Calculated properties

Crystal	Symmetry	System	measured	Method	Remark	Result
Al$_2$As$_4$Ga$_5$Sb$_3$	#160	-1% equibiaxial strain in (10$\bar{1}$0)	-	SevenNet-0 (machine-learned potential)	-	lowest zone-center optical phonon frequency (negative if imaginary) 22.43 1/cm
magnetite (Fe$_3$O$_4$)	-	-	volume = 10.53 Å³/atom (10 K, diffraction)	r2SCAN+rVV10	-	atomic volume 10.7 Å^3/atom
As$_2$F$_2$O$_6$Zr	#164	2 GPa	-	rVV10	doubtful: it relaxed to a cell whose proportions differ from the given one's by over 8%; without LO-TO splitting	highest phonon wavenumber at q = 0 (without LO–TO splitting) 954 1/cm
IrMn$_3$	#221	-	IrMn3 (L12 (AuCu3 type), Pm-3m): ordered moment = 2.6 μB (for Mn)	HSE06	-	density of states within about 0.2 eV of the Fermi energy 0.470 states/eV per atom; DOS spin polarization near E$_F$ 10.82 %; max. atomic spin moment m$_s$ 3.643 μB
Zr2TiSe3Te3	P3m1	-	-	r2SCAN+rVV10	-	density of states within about 0.2 eV of the Fermi energy 0.247 states/eV per atom; shear modulus (VRH average) 21.56 GPa; Young's modulus (Voigt–Reuss–Hill average) 52.38 GPa; elastic constant C$_{11}$ 93.46 GPa; elastic constant C$_{12}$ 20.09 GPa; elastic constant C$_{13}$ 9.79 GPa
Nb3SnS8	P-3m1	-	-	rVV10	-	formation enthalpy -0.93 eV atom⁻¹
Ag$_2$Cl$_6$PbSr	#148	3 GPa	-	LDA	-	calculated electronic band gap 2.91 eV
Al$_2$Hf$_6$Pt	#189	8 GPa	-	rVV10	-	density of states within about 0.2 eV of the Fermi energy 0.813 states/eV per atom
Sc3Se2S	Immm	-1% uniaxial strain along [001]	-	SevenNet-0 (machine-learned potential)	-	atomic volume 19.6 Å^3/atom
ordered Cd$_{0.75}$Zn$_{0.25}$Se	#38	sheared by +3.6% between the [010] and [100] axes	-	Stillinger-Weber (force field)	-	strain-induced change in total energy 2.721 meV per atom; shear stress σ$_s$ 0.916 GPa
BaGaNbO5	C2/c	-	-	PBEsol	-	conduction-band effective mass 0.93 m_e
AuCu$_4$Zr	#216	+0.8% equibiaxial strain in (111)	-	r²SCAN	-	atomic volume 13.9 Å^3/atom